First-principles data

Within DFT (PBEsol), GeSi7 in P-4m2, #115 is found to have a length of lattice vector a of 3.867 Å, a lattice parameter c of 10.93 Å, a volumetric mass density of 2.734 g cm⁻³ and an average nearest-neighbour interatomic distance of 2.363 Å. In experiments on Cu2In (P63/mmc), a = 4.278, c = 5.249 Å (Ni2In type). Within DFT (PBE), eta-Cu2In in P63/mmc, #194 is found to have a length of lattice vector a of 4.481 Å, a lattice parameter c of 5.364 Å, a volumetric mass density of 8.613 g cm⁻³ and an average nearest-neighbour interatomic distance of 2.619 Å. Experiment gives La2Zn17 (R-3m) a = 9.132, c = 13.334 Å (diffraction). La2Zn17 in R-3m was studied in DFT (PBE), where its length of lattice vector a equals 9.132 Å, its lattice parameter c equals 13.34 Å, its volumetric mass density equals 7.187 g cm⁻³, its average nearest-neighbour interatomic distance equals 2.671 Å, its d_min(La–first shell) equals 3.178 Å and its maximum first-shell bond length around lanthanum equals 3.494 Å. Within DFT (PBEsol), In4P3As in R3m (-1% biaxial strain in the (0001) plane) is found to have a length of lattice vector a of 4.152 Å, a lattice parameter c of 41.35 Å, a volumetric mass density of 5.061 g cm⁻³, an average nearest-neighbour interatomic distance of 2.548 Å, a d_min(As–first shell) of 2.586 Å and a maximum first-shell bond length around arsenic of 2.626 Å. Within DFT (PBEsol), CrFe2 in Fmmm, #69 (-0.5% biaxial strain in the (001) plane) is found to have a length of lattice vector a of 2.845 Å, a unit cell dimension b of 3.849 Å, a lattice parameter c of 11.82 Å, a volumetric mass density of 8.399 g cm⁻³, an average nearest-neighbour interatomic distance of 2.393 Å and a d_min(Cr–first shell) of 2.393 Å. When unstrained MoN (hexagonal) is measured, the density is 9.2 g/cm³ (298 K). When unstrained MoN (hexagonal, P63mc) is measured, a = 5.725, c = 5.608 Å (superstructure cell with doubled axes). Within DFT-LDA, delta-MoN in P63mc (+2% biaxial strain in the (0001) plane) is found to have a length of lattice vector a of 5.773 Å, a lattice parameter c of 5.527 Å, a volumetric mass density of 9.156 g cm⁻³, an average nearest-neighbour interatomic distance of 2.132 Å, a d_min(Mo–first shell) of 2.119 Å and a maximum first-shell bond length around molybdenum of 2.206 Å. Zr2CN in R-3m, #166 (+1.5% biaxial strain in the (0001) plane) was studied in DFT (PBEsol), where its length of lattice vector a equals 3.312 Å, its lattice parameter c equals 15.85 Å, its volumetric mass density equals 6.896 g cm⁻³, its average nearest-neighbour interatomic distance equals 2.322 Å, its d_min(C–first shell) equals 2.320 Å and its maximum first-shell bond length around carbon equals 2.320 Å. Within DFT (PBE), Tm2Y2Fe13B4 in Cmmm, #65 is found to have a length of lattice vector a of 12.19 Å, a unit cell dimension b of 12.22 Å and a lattice parameter c of 3.953 Å. Measurements on CuInTe2 (chalcopyrite, I-42d) find a density of 6.1 g/cm³. CuInTe2 in R-3m, #166 was studied in DFT (PBEsol), where its length of lattice vector a equals 4.049 Å, its lattice parameter c equals 20.23 Å, its volumetric mass density equals 7.519 g cm⁻³ and its average nearest-neighbour interatomic distance equals 2.817 Å. Within DFT (PBE), NbMoN2 in P-3m1, #164 is found to have a length of lattice vector a of 2.898 Å, a lattice parameter c of 5.761 Å, a volumetric mass density of 8.597 g cm⁻³, an average nearest-neighbour interatomic distance of 2.198 Å, a d_min(Mo–first shell) of 2.189 Å and a maximum first-shell bond length around molybdenum of 2.189 Å. Hf2ZrTiSi4 in Pm, #6 (+0.8% biaxial strain in the (010) plane) was studied in DFT (r2SCAN), where its length of lattice vector a equals 5.240 Å, its unit cell dimension b equals 3.717 Å, its lattice parameter c equals 6.885 Å, its volumetric mass density equals 7.533 g cm⁻³, its average nearest-neighbour interatomic distance equals 2.560 Å and its d_min(Si–first shell) equals 2.430 Å. Within rev-vdW-DF2, PtSnV2Se8 in P3m1, #156 (-1% biaxial strain in the (0001) plane) is found to have a length of lattice vector a of 3.611 Å, a lattice parameter c of 23.25 Å, a volumetric mass density of 6.625 g cm⁻³, an average nearest-neighbour interatomic distance of 2.565 Å, a d_min(Se–first shell) of 2.500 Å and a maximum first-shell bond length around selenium of 2.683 Å. Within DFT (r2SCAN), Ta3W2C5 in R-3m, #166 (-1.5% biaxial strain in the (0001) plane) is found to have a length of lattice vector a of 3.084 Å, a lattice parameter c of 38.81 Å, a volumetric mass density of 15.13 g cm⁻³, an average nearest-neighbour interatomic distance of 2.190 Å, a d_min(Ta–first shell) of 2.208 Å and a maximum first-shell bond length around tantalum of 2.218 Å. AlNbO4 in I41/a, #88 (at 5 GPa) was studied in DFT (r2SCAN), where its length of lattice vector a equals 4.732 Å, its lattice parameter c equals 10.12 Å, its volumetric mass density equals 5.392 g cm⁻³, its average nearest-neighbour interatomic distance equals 1.807 Å and its average nearest-neighbor distance at the 8-coordinate Al site equals 2.193 Å. Within DFT (r2SCAN), Nb5MoC3B3 in P3m1 (at 2.5 GPa) is found to have a length of lattice vector a of 3.254 Å, a lattice parameter c of 15.00 Å, a volumetric mass density of 7.592 g cm⁻³, an average nearest-neighbour interatomic distance of 2.199 Å, a d_min(B–first shell) of 2.047 Å and a maximum first-shell bond length around boron of 2.644 Å. Within DFT (PBEsol), IrNi5Cu2Al8 in Cmmm, #65 (+1% biaxial strain in the (001) plane) is found to have a length of lattice vector a of 5.886 Å, a unit cell dimension b of 8.295 Å, a lattice parameter c of 8.140 Å, a volumetric mass density of 6.925 g cm⁻³, an average nearest-neighbour interatomic distance of 2.496 Å and a d_min(Cu–first shell) of 2.511 Å. Pb2TiSnO6 in I4mm, #107 was studied in DFT (PBE), where its length of lattice vector a equals 5.486 Å, its lattice parameter c equals 9.904 Å, its volumetric mass density equals 7.543 g cm⁻³, its average nearest-neighbour interatomic distance equals 2.039 Å, its d_min(O–first shell) equals 1.736 Å and its maximum first-shell bond length around oxygen equals 2.075 Å. Within DFT (PBE), CoAuCu in P3m1, #156 (at 10 GPa) is found to have a length of lattice vector a of 2.692 Å, a lattice parameter c of 12.64 Å, a volumetric mass density of 13.37 g cm⁻³, an average nearest-neighbour interatomic distance of 2.540 Å, a d_min(Cu–first shell) of 2.465 Å and a maximum first-shell bond length around copper of 2.703 Å. Within DFT (PBE), zinc-blende SnC (at 12 GPa) is found to have a length of lattice vector a of 4.953 Å, a volumetric mass density of 7.144 g cm⁻³, an average nearest-neighbour interatomic distance of 2.145 Å, a d_min(C–first shell) of 2.145 Å, a maximum first-shell bond length around carbon of 2.145 Å and a ΔV/V0 of -7.796 %. In experiments on LaRuSi (P4/nmm), a = 4.211, c = 7.078 Å (diffraction). LaRuSi in P4/nmm, #129 was studied in DFT (PBEsol), where its length of lattice vector a equals 4.210 Å, its lattice parameter c equals 7.029 Å, its volumetric mass density equals 7.147 g cm⁻³, its average nearest-neighbour interatomic distance equals 2.634 Å, its d_min(Ru–first shell) equals 2.415 Å and its maximum first-shell bond length around ruthenium equals 2.415 Å. Measurements on unstrained BaSnO3 (Pm-3m) find a = 4.13 Å (powder XRD). Measurements on unstrained BaSnO3 (cubic, Pm-3m) find a density of 7.24 g/cm³ (298 K). Within DFT (PBEsol), cubic perovskite BaSnO3 (+2% biaxial strain in the (111) plane) is found to have a length of lattice vector a of 4.163 Å, a volumetric mass density of 7.004 g cm⁻³, an average nearest-neighbour interatomic distance of 2.248 Å, a d_min(Sn–first shell) of 2.081 Å, a maximum first-shell bond length around tin of 2.081 Å and an ε⊥ (normal to the (111) plane) of -1.162 %. Fe2Co3Pt in Cmmm, #65 (-0.8% biaxial strain in the (100) plane) was studied in DFT (PBEsol), where its length of lattice vector a equals 4.126 Å, its unit cell dimension b equals 12.06 Å, its lattice parameter c equals 2.781 Å, its volumetric mass density equals 11.60 g cm⁻³, its average nearest-neighbour interatomic distance equals 2.392 Å and its d_min(Pt–first shell) equals 2.488 Å. Within DFT (PBE), HfMoN2 in P-3m1, #164 (-1% biaxial strain in the (11-20) plane) is found to have a length of lattice vector a of 2.945 Å, a lattice parameter c of 5.737 Å, a volumetric mass density of 11.56 g cm⁻³, an average nearest-neighbour interatomic distance of 2.218 Å, a d_min(Hf–first shell) of 2.247 Å and a maximum first-shell bond length around hafnium of 2.251 Å. HfZrO4 in Pmmn, #59 was studied in DFT (PBEsol), where its length of lattice vector a equals 3.569 Å, its unit cell dimension b equals 3.569 Å, its lattice parameter c equals 10.31 Å, its volumetric mass density equals 8.440 g cm⁻³, its average nearest-neighbour interatomic distance equals 2.067 Å and its d_min(Zr–first shell) equals 2.072 Å.